GaAlO3 (Cm, #8) by MACE-MPA-0 (machine-learned potential) => volume per atom 10.3 Å³ per atom
HgMn4V3O12 (R-3, #148) by PBE+U => volume per atom 10.9 Å³ per atom
Li3Ge (Fm-3m, #225) by PBEsol (remark: doubtful) => average nearest-neighbor distance 2.685 Å, unit-cell edge length a 6.201 Å, mean bond length between the Li site and its 8 nearest neighbours 2.685 Å
WMo2 (Fmmm, #69) by PET-MAD-S 1.6 (machine-learned potential) => bulk modulus B 193 GPa
CuAsH4 (Cmmm, #65), cell parameters taken from CuSbH4 by PBE => density of states at the Fermi level 0.160 states/eV per atom
W7Mo (P-4m2) by PBE => unit-cell edge length a 5.084 Å, cell length c 5.065 Å, mass density 17.54 g/cm^3, average nearest-neighbor distance 2.612 Å, distance from tungsten to the closest atom in its first coordination shell 2.532 Å, longest W–neighbour distance in the first coordination sphere 3.113 Å
Sn7Ge (P-43m) by GFN1-xTB (tight binding) => bulk modulus B 61 GPa
TaSi4C5 (P3m1, #156) by SCAN => DOS within ~0.2 eV of EF 0.247 states/eV per atom
Zn2PBr (R3m, #160) by PET-MAD-S 1.6+D3(BJ) (machine-learned potential) => volume per atom 23.0 Å³ per atom
9R lithium (R-3m, #166) by BLYP => lowest optical phonon frequency at Γ (imaginary shown as negative) 110.6 1/cm
B2 cesium chloride by GW (G0W0@PBE) => calculated direct band gap 7.662 eV [measured: band gap = 8.3 eV]
Sn2NbTiO6 (I4mm, #107) by PBEsol (remark: doubtful) => cell length c 8.302 Å, mean bond length between the Nb site and its 5 nearest neighbours 1.980 Å
cubic zirconia, P = 9 GPa by GW (G0W0@PBE) => calculated energy gap 4.83 eV [measured: ZrO2 (cubic fluorite, Fm-3m) at ambient pressure: band gap = 5.8 eV (indirect)]
CuRuCoNi (F-43m) by PBEsol => formation energy from the elements 0.31 eV per atom
Al5N4As (I-4) by PBEsol => formation energy from the elements -1.06 eV per atom
zinc fluoride (P42/mnm, #136), cell parameters taken from MgF2 by PBE => calculated energy gap 3.59 eV [measured: unstrained ZnF2 (P42/mnm): band gap = 7.0 eV]
In3PAs2 (Cmc21) by r²SCAN => mass density 5.280 g/cm^3, average nearest-neighbor distance 2.587 Å, unit-cell edge length a 12.79 Å, unit-cell parameter b 7.382 Å, cell length c 7.001 Å, mean bond length between the In site and its 4 nearest neighbours 2.616 Å
germanium carbide (P3m1, #156) by LDA => C33 491.9 GPa, C44 146.4 GPa, Poisson's ratio from the Hill-averaged bulk and shear moduli 0.166, Vickers hardness HV from an empirical formula 25.63 GPa, speed of sound (longitudinal, polycrystalline) 8.305 km/s, transverse wave speed cT in a polycrystalline solid 5.254 km/s
NbTi3Si8 (Pmm2, #25), uniaxially strained by +2% along [100] by PBEsol (remark: doubtful: the average over energy may be far from the value at the Fermi level itself, and can even change the other way) => DOS within ~0.4 eV of EF 0.344 states/eV per atom
yttrium niobate (P-4m2, #115) by SCAN => directionally averaged hole effective mass (harmonic mean) 1.384 m_0
germanium monosulfide (R3m, #160) by PBE => volume per atom 21.0 Å³ per atom [measured: GeS (Pnma): volume = 20.48 Å³/atom (diffraction)]
CdHg4S5 (I-4m2) by HSE06 => calculated direct band gap 0.616 eV
LiAgIn2Te4 (I-4, #82) by PET-OMAD-S (machine-learned potential) (remark: without LO-TO splitting) => highest optical phonon frequency at Γ 331 1/cm
Sb4OSe4Te (Cm, #8), -0.5% equibiaxial strain in (100) by SevenNet-0+D3(BJ) (machine-learned potential) => E_strain 0.235 meV atom⁻¹, average in-plane stress (σxx + σyy)/2 (tensile > 0) -0.296 GPa
strontium titanate (P4/mbm, #127), (110) biaxial strain, ε∥ = +1.6%, ε⊥ = 0 by rigid-ion Morse (force field) => E_strain 6.886 meV atom⁻¹, average in-plane stress (σxx + σyy)/2 (tensile > 0) 5.487 GPa
NiW (P4/mmm, #123), cell parameters taken from NiFe by PBEsol => DOS within ~0.2 eV of EF 0.811 states/eV per atom, mean carrier speed at the Fermi energy 4.960 10⁵ m/s, arithmetic mean of the Voigt and Reuss shear moduli 182.6 GPa, VRH Young's modulus 497.3 GPa, C11 1032 GPa, C12 281.3 GPa
NiRh2 (I4/mmm, #139) by PBEsol => basal-plane ρλ 3.796 10⁻¹⁶ Ω m², ρ0 × λ (∥ c) 3.901 10⁻¹⁶ Ω m²
Pb3Si3P8 (Pm) by PBE => DOS within ~0.4 eV of EF 0.264 states/eV per atom
W2ZrS6 (P3m1, #156), -0.5% equibiaxial strain in (0001) by PBE+D3(BJ) => volume per atom 18.3 Å³ per atom
FeCo2O4 spinel by PBE => mass density 5.849 g/cm^3, average nearest-neighbor distance 1.939 Å, unit-cell edge length a 8.143 Å, mean bond length between the Co site and its 6 nearest neighbours 1.940 Å [measured: a = 8.254 Å (spinel)]
thortveitite (Sc2Si2O7) (C2/m) by SevenNet-l3i5 (machine-learned potential) => volume per atom 11.8 Å³ per atom [measured: volume = 11.47 Å³/atom (diffraction)]
YGaAlN3 (Cm, #8), Cm configuration, 29% heteroatomic pairs by PBE => total energy with respect to the Cm configuration with 57% unlike-atom pairs -0.629 meV atom⁻¹